Calculated properties

trigonal SnWS3Se in P3m1, no. 156 was studied in r²SCAN+D3(BJ), where its cell volume per atom equals 20.7 Å^3/atom.

MgZn2-type Be2Cr (biaxially strained by -1.6% in the (10-10) plane) was studied in DFT-PBE (remark: doubtful), where its cell volume per atom equals 8.6 Å^3/atom.

orthorhombic ordered In0.25Ga0.75P0.5As0.5 in Amm2, no. 38 was studied in DFT (LDA), where its cell volume per atom equals 22.1 Å^3/atom.

Within optB88-vdW, monoclinic ordered PtSi0.25Ge0.75 in Pm, no. 6 is found to have a cell volume per atom of 16.9 Å^3/atom.

Within PBE+U, tetragonal CsMnSb in P4/nmm, no. 129 is found to have a cell volume per atom of 36.7 Å^3/atom.

CeP in Fm-3m was studied in SevenNet-l3i5 (machine-learned potential), where its cell volume per atom equals 24.4 Å^3/atom. When CeP (Fm-3m) is measured, the volume is 25.63 Å³/atom (diffraction).

Heusler Co2MnGa was studied in RPBE, where its cell volume per atom equals 12.1 Å^3/atom.

Within MACE-MPA-0 (machine-learned potential), rhombohedral Hf2NbTi2C5 in R3m, no. 160 (biaxially strained by -1.5% in the (0001) plane) is found to have a cell volume per atom of 11.2 Å^3/atom.

monoclinic ordered Hf0.5Zr0.5O2 in Pc, no. 7 was studied in SevenNet-l3i5 (machine-learned potential), where its cell volume per atom equals 11.6 Å^3/atom.

InGaN2 in Cm (-1% uniaxial strain along [001]) was studied in GFN1-xTB (tight binding), where its cell volume per atom equals 14.9 Å^3/atom.

Within DFT-PBE, rock-salt cesium bromide is found to have a cell volume per atom of 50.4 Å^3/atom.

Within PET-OMAD-S (machine-learned potential), fluorite-type CoSi2 in Fm-3m (+0.5% uniaxial strain along [111]) is found to have a cell volume per atom of 12.5 Å^3/atom. Experiment gives unstrained CoSi2 (Fm-3m) a volume of 12.87 Å³/atom (diffraction).

Within DFT-PBE, Sr2Fe2OS2F2 in I4/mmm (no spin) is found to have a cell volume per atom of 14.9 Å^3/atom. Experimentally, Sr2Fe2OS2F2 (I4/mmm) has a volume of 16.32 Å³/atom (293 K, diffraction).

rhombohedral HfNbCN in R3m, no. 160 (-0.5% uniaxial strain parallel to [0001]) was studied in DFT-PBE, where its cell volume per atom equals 11.6 Å^3/atom.

Within PET-OMAD-S (machine-learned potential), orthorhombic MgScGe2 in Amm2, no. 38 is found to have a cell volume per atom of 18.8 Å^3/atom.

Within DFT (LDA), rhombohedral ordered MgSi0.5Ge0.5O3 in R3, no. 146 is found to have a cell volume per atom of 9.1 Å^3/atom.

Within DFT-PBEsol, monoclinic HfWTi2O8 in Pm, no. 6 is found to have a cell volume per atom of 11.1 Å^3/atom.

Within MACE-MPA-0 (machine-learned potential), Sc5N4P in R-3m (+4.5% biaxial strain in the (11-20) plane) is found to have a cell volume per atom of 13.6 Å^3/atom.

Within DFT (LDA), hexagonal CaGa2 in P6_3/mmc, no. 194 is found to have a cell volume per atom of 19.7 Å^3/atom.

AuAg2Cd in Fm-3m was studied in DFT-r2SCAN, where its cell volume per atom equals 18.1 Å^3/atom.

Within DFT-PBEsol, calcite-type cadmium carbonate is found to have a cell volume per atom of 11.5 Å^3/atom. Experiment gives it a volume of 11.39 Å³/atom (diffraction).

Within DFT-PBEsol, Sc2In3AlN6 in Amm2 (-3% uniaxial strain along [010]) is found to have a cell volume per atom of 11.4 Å^3/atom.

Within GFN1-xTB (tight binding), monoclinic ordered Si0.5Ge0.25Sn0.25 in Cm, no. 8 (+0.5% uniaxial strain parallel to [100]) is found to have a cell volume per atom of 24.6 Å^3/atom.

hexagonal RuZrN2 in P-6m2, no. 187 was studied in DFT-r2SCAN, where its cell volume per atom equals 11.1 Å^3/atom.

Within MACE-MPA-0 (machine-learned potential), rhombohedral InGaC3N6 in R3c, no. 161 is found to have a cell volume per atom of 13.1 Å^3/atom.

hexagonal BaAlSi in P-6m2, no. 187 (biaxially strained by -0.5% in the (0001) plane) was studied in DFT-r2SCAN, where its cell volume per atom equals 27.6 Å^3/atom.

cubic Co (cobalt) in Im-3m, no. 229 was studied in SevenNet-0 (machine-learned potential), where its cell volume per atom equals 10.9 Å^3/atom. Experimentally, Co (Fm-3m) has a volume of 11.17 Å³/atom (diffraction).

Sb3AlB2P6 in P31m was studied in DFT-PBE, where its cell volume per atom equals 20.3 Å^3/atom.

cubic Ti2C (dititanium carbide) in Fd-3m, no. 227 (biaxially strained by +0.8% in the (110) plane) was studied in DFT-PBEsol, where its cell volume per atom equals 13.2 Å^3/atom.

Within DFT-PBEsol, orthorhombic Hf2ZrSiO8 in Pmm2, no. 25 is found to have a cell volume per atom of 10.4 Å^3/atom.

Within DFT-PBE, rhombohedral B5NP4 in R3m, no. 160 is found to have a cell volume per atom of 10.6 Å^3/atom.

Within DFT-PBEsol, hexagonal NbMoN2 in P-6m2, no. 187 (biaxially strained by +1% in the (0001) plane) is found to have a cell volume per atom of 10.3 Å^3/atom.